VReS4 (P-3m1), under 0.5 GPa pressure
functional: rev-vdW-DF2
volume: 17 Å³ per atom

Ga4C (R-3m), +0.5% (0001) biaxial strain
functional: DFT (PBE)
volume: 20 Å³ per atom

ordered Cd0.75Hg0.25Te (Cm), -1.5% (010) biaxial strain
functional: DFT (PBEsol)
volume: 34 Å³ per atom

Ta3MoO8 (Immm), under 20 GPa pressure
functional: DFT (PBEsol)
volume: 11 Å³ per atom

ordered AlAs0.75Sb0.25 (Amm2)
functional: vdW-DF-C09
volume: 25 Å³ per atom

PtFe2 (C2/m)
functional: MACE-MPA-0 (machine-learned potential)
volume: 14 Å³ per atom

Sr2TiMnO6 (Fm-3m), -2.4% (001) biaxial strain
functional: MACE-MPA-0 (machine-learned potential)
volume: 12 Å³ per atom

beta-Ti
functional: DFT (PBEsol)
volume: 16 Å³ per atom
observed: volume 17.68 Å³/atom (298 K, diffraction)

ordered Sn1.5Si1.5N4 (Pm), +2.4% (010) biaxial strain
functional: PET-OMat-S (machine-learned potential)
volume: 14 Å³ per atom

rock-salt ScN
functional: DFT-LDA
volume: 11 Å³ per atom
observed: volume 10.94 Å³/atom (diffraction)

LiScCu2O4 (P4/mmm)
functional: DFT (PBE)
volume: 11 Å³ per atom

CaHoPd2 (Fm-3m)
functional: DFT (PBEsol)
remark: not the ground state
volume: 21 Å³ per atom

Ta2O5 (Cmmm), +1% (100) biaxial strain
functional: DFT (PBEsol)
volume: 14 Å³ per atom
observed: unstrained Ta2O5 (Pmmm): volume 12.73 Å³/atom (diffraction)

Ba2CaHf3O9 (P-3m1)
functional: SevenNet-0 (machine-learned potential)
volume: 15 Å³ per atom

MgTa11Si8 (P4/m)
functional: DFT (PBE)
volume: 16 Å³ per atom

CeRu4P12 (Im-3), under 2 GPa pressure
functional: DFT-LDA
volume: 15 Å³ per atom

Mg2GeSnO6 (Cc)
functional: DFT (PBE)
volume: 13 Å³ per atom

Ti3Cu2Al (Pmmn), +1.6% uniaxial deformation along [010]
functional: EAM (force field)
remark: doubtful: it relaxed to a cell whose proportions differ from the given one's by over 8%
volume: 16 Å³ per atom

C (R-3m)
functional: rVV10
volume: 9 Å³ per atom
observed: C (Fd-3m): volume 5.67 Å³/atom (323 K, diffraction)

Mn2CuSi4 (Cmcm)
functional: DFT (PBE)
volume: 12 Å³ per atom

cubic BaTiO3, +0.5% uniaxial deformation along [110]
functional: DFT (PBEsol)
volume: 13 Å³ per atom
observed: unstrained BaTiO3 (Pm-3m): volume 13.61 Å³/atom (diffraction)

Pb2Si4C3Ge3 (P3m1)
functional: DFT-LDA
volume: 17 Å³ per atom

GaP (R-3m), +1% biaxial strain in the (11-20) plane
functional: GFN1-xTB (tight binding)
volume: 24 Å³ per atom
observed: unstrained GaP (F-43m): volume 20.24 Å³/atom (diffraction)

HfZrTi2S8 (P2/m)
functional: PBE+D3(BJ)
volume: 20 Å³ per atom

Pb8S6SeTe (R-3m), -1.5% uniaxial strain along [0001]
functional: PET-OMAD-S (machine-learned potential)
volume: 27 Å³ per atom

ReSeTe (P-6m2)
functional: PBE+D3(BJ)
volume: 22 Å³ per atom

Pd2Se3S (Pc)
functional: rev-vdW-DF2
volume: 21 Å³ per atom

wurtzite AlN (P63mc)
functional: AM05
volume: 10 Å³ per atom
observed: volume 10.43 Å³/atom (diffraction)

Pd (I4/mmm)
functional: MACE-MPA-0 (machine-learned potential)
volume: 16 Å³ per atom
observed: Pd (Fm-3m): volume 14.71 Å³/atom (diffraction)

LiBiZrTiO6 (Cm)
functional: MACE-MPA-0 (machine-learned potential)
volume: 15 Å³ per atom

NbW3Se8 (Imm2), under 6 GPa pressure
functional: GFN1-xTB (tight binding)
volume: 17 Å³ per atom

ScGaAl2O6 (P-3m1)
functional: DFT (PBE)
volume: 10 Å³ per atom